{"compound": "TiHfCN", "space_group": "P3m1", "method": "DFT (PBEsol)", "cell volume per atom [A^3/atom]": 11.2}
{"compound": "AuNiO2", "space_group": "P63/mmc", "system": "under uniaxial strain of -1.5% in the [1-100] direction", "method": "DFT (PBEsol)", "mean ε_trans [%]": 0.520}
{"compound": "SnWO5", "space_group": "Pmn21", "system": "under uniaxial strain of +1.5% in the [100] direction", "method": "DFT (PBE)", "conduction-band effective mass [m_0]": 0.70}
{"compound": "ZnSnO2", "space_group": "P4/nmm", "method": "DFT (PBE)", "theoretical electronic band gap [eV]": 0.00}
{"compound": "W2MoSi6", "space_group": "C222", "system": "under uniaxial strain of +0.75% in the [100] direction", "method": "SCAN", "remark": "doubtful: the gap is so narrow that the bands may be crossed or inverted", "theoretical lowest direct band-gap energy E_dir [eV]": 0.706}
{"compound": "ordered W0.8Mo0.2", "space_group": "C2/m", "system": "(100) in-plane biaxial strain of +2.4%, no out-of-plane cell relaxation", "method": "DFT (PBEsol)", "near-Fermi-level density of states (DOS, window half-width ≈ 0.2 eV) [states/eV per atom]": 0.501, "strain energy [meV per atom]": 37.97, "average in-plane normal stress (+ tensile, − compressive) [GPa]": 15.54}
{"compound": "CdZnSe2", "space_group": "R3m", "system": "+3% biaxial strain in the (0001) plane", "method": "HSE06@PBE", "theoretical electronic band gap [eV]": 1.45, "expt.": "unstrained CdZnSe2 (alloy, F-43m): band gap = 2.1 eV (experimental value quoted from Adachi's 2009 compilation)"}
{"compound": "Ru5Co3Al8", "space_group": "Pmmm", "system": "under +3.38% shear between [010] and [001]", "method": "SCAN", "near-Fermi-level density of states (DOS, window half-width ≈ 0.4 eV) [states/eV per atom]": 0.499, "strain energy [meV per atom]": 5.959, "shear stress component [GPa]": 4.643}
{"compound": "Cd4SSe2Te", "space_group": "P3m1", "method": "DFT (PBEsol)", "cell volume per atom [A^3/atom]": 28.8}
{"compound": "VPtS2Se2", "space_group": "Pm", "method": "DFT (PBE)", "remark": "doubtful: it includes the strain energy of another functional's geometry", "E_f [eV atom⁻¹]": -0.53}
{"compound": "ordered Hf0.25Ti0.75Si", "space_group": "Pm", "system": "-1.5% isotropic strain within the (001) plane", "method": "TPSS", "near-Fermi-level density of states (DOS, window half-width ≈ 0.2 eV) [states/eV per atom]": 0.301}
{"compound": "ordered Hf0.25Zr0.75O2", "space_group": "Amm2", "method": "PBE0@PBE", "theoretical lowest direct band-gap energy E_dir [eV]": 6.939}
{"compound": "HFeS2", "space_group": "Cmcm", "method": "DFT (PBEsol)", "remark": "doubtful", "mass per unit volume [g/cm^3]": 3.785, "mean NN distance [Å]": 1.915, "lattice constant a [Å]": 3.329, "unit-cell parameter b [Å]": 14.65, "c-axis length [Å]": 4.353, "average distance from the S site to its first coordination shell [Å]": 2.056}
{"compound": "FeNi2O3", "space_group": "P-3m1", "system": "(10-10) in-plane biaxial strain of +1.6%, no out-of-plane cell relaxation", "method": "r2SCAN+rVV10", "remark": "not the ground state", "near-Fermi-level density of states (DOS, window half-width ≈ 0.2 eV) [states/eV per atom]": 0.467, "spin polarisation in the vicinity of the Fermi level [%]": -100, "largest on-site spin moment [μ_B]": 3.741}
{"compound": "NaCu3O2", "space_group": "R-3m", "method": "GW (G₀W₀@LDA)", "theoretical electronic band gap [eV]": 2.49}
{"compound": "Au3Cu", "space_group": "Pm-3m", "method": "DFT (PBEsol)", "bulk elastic modulus [GPa]": 171}
{"compound": "KTl2Bi", "space_group": "Fm-3m", "method": "PW91", "remark": "without LO-TO splitting", "maximum zone-center phonon frequency (no LO-TO splitting) [cm^-1]": 113}
{"compound": "Ni2GaSb", "space_group": "Pmn21", "system": "+1.2% biaxial strain in the (001) plane", "method": "DFT (r2SCAN)", "near-Fermi-level density of states (DOS, window half-width ≈ 0.2 eV) [states/eV per atom]": 0.288}
{"compound": "CuInSe2", "space_group": "Amm2", "method": "DFT (PBE)", "energy difference ΔE with respect to the I-42d ordered configuration [meV per atom]": 55.56}
{"compound": "SnO", "system": "2D sheet", "method": "DFT (PBE)", "ionization potential [eV]": 5.35}
{"compound": "Bi2O3", "space_group": "R-3c", "method": "DFT (PBEsol)", "mass per unit volume [g/cm^3]": 9.699, "mean NN distance [Å]": 2.277, "lattice constant a [Å]": 6.304, "Bi-site bond length averaged over the 6 nearest neighbours [Å]": 2.383, "expt.": "Bi2O3 (α, P21/c): density = 9.2 g/cm³ (directly measured density)"}
{"compound": "WO2", "system": "2D sheet", "method": "DFT (PBE)", "mean in-plane stiffness (2D Young's modulus) [N/m]": 239.9}
{"compound": "Zr3N2", "space_group": "R-3c", "system": "-0.5% isotropic strain within the (10-10) plane", "method": "SevenNet-l3i5 (machine-learned potential)", "cell volume per atom [A^3/atom]": 14.6}
{"compound": "Co2PtNi", "space_group": "Pmmm", "method": "DFT (PBE)", "net magnetic moment μ [μ_B/atom]": 1.16}
{"compound": "AuPdIn", "space_group": "F-43m", "method": "DFT (PBEsol)", "near-Fermi-level density of states (DOS, window half-width ≈ 0.2 eV) [states/eV per atom]": 0.441, "mean Fermi speed [10⁵ m/s]": 9.600, "direction-averaged Drude plasma frequency [eV]": 7.466, "mean ρ0 × λ over crystal directions [10⁻¹⁶ Ω m²]": 8.737}
{"compound": "Eu2OTe", "space_group": "R-3m", "method": "DFT (PBE)", "mean Fermi speed [10⁵ m/s]": 1.462, "largest on-site spin moment [μ_B]": 6.600}
{"compound": "In3AlP3Sb", "space_group": "Amm2", "method": "DFT (PBE)", "lowest zone-centre optic mode frequency (negative when imaginary) [cm^-1]": 47.73}
{"compound": "TiTa2W3", "space_group": "P2/m", "system": "+2.4% isotropic strain within the (100) plane", "method": "DFT (PBEsol)", "cell volume per atom [A^3/atom]": 16.7}
{"compound": "ordered Sn0.5Ge0.5O2", "system": "2D sheet, uniaxial strain of -0.8% parallel to the shortest primitive vector", "method": "rSCAN", "E_vac − E_CBM [eV]": 5.35}
{"compound": "Hg2Zn2S3Se", "space_group": "P3m1", "method": "DFT (r2SCAN)", "remark": "doubtful: the gap is so narrow that the bands may be inverted", "mh* (harmonic average over directions) [m_0]": 0.179}
{"compound": "PHF2", "space_group": "P212121", "system": "+2% biaxial strain in the (001) plane, other dimensions held", "method": "r2SCAN+D3(BJ)", "remark": "doubtful", "mh* (harmonic average over directions) [m_0]": 1.337}
{"compound": "CdPTe3", "space_group": "C2/m", "system": "-4.5% isotropic strain within the (001) plane", "method": "PBE+D3(BJ)", "cell volume per atom [A^3/atom]": 28.0}